Calculated properties

Task: estimate the PET-MAD-S 1.6 (machine-learned potential) result for tetragonal lutetium tantalate (LuTaO₄) [No. 115].
Answer: mean atomic volume 11.0 Å3/atom
When LuTaO4 (P2/c) is measured, the volume is 11.92 Å³/atom (diffraction).

Task: estimate the GGA-PBEsol result for Sr2GaBiO6 [Fm-3m].
Answer: bulk modulus B0 141 GPa

Task: estimate the vdW-DF-C09 result for tetragonal CuSn₅O₆ [No. 99].
Answer: DOS near EF (about ±0.4 eV) 0.150 states/eV per atom

Task: estimate the GGA-PBE result for trigonal HfAlN [No. 157].
Answer: D_calc 9.046 g/cm^3, mean nearest-neighbour distance 2.120 angstrom, a 5.307 angstrom, lattice parameter c 4.955 angstrom and mean bond length between the Hf site and its 3 nearest neighbours 2.309 angstrom

Q: What does HSE06@PBE give for rhombohedral Cs₃LuF₃Br₃ [No. 160] (at 1 GPa)?
A: The calculated min. direct gap is 5.451 eV.

Task: estimate the MACE-MPA-0 (machine-learned potential) result for MnFe4Co2 [Fmm2] (+1.6% biaxial strain in the (001) plane, other dimensions held).
Answer: energy relative to the unstrained structure 7.616 meV atom⁻¹ and half-trace of the in-plane stress tensor (compression negative) 6.420 GPa

Q: What does GGA-PBEsol give for rhombohedral InAlPAs [No. 160]?
A: The frequency of the lowest Γ-point optical mode (negative values denote imaginary frequencies) is 66.21 cm⁻¹.

Q: What does GGA-PBE give for trigonal GaAlN₂ [No. 156] (+2% (0001) biaxial strain)?
A: The energy relative to the unstrained structure is 11.16 meV atom⁻¹ and the half-trace of the in-plane stress tensor (compression negative) is 7.766 GPa.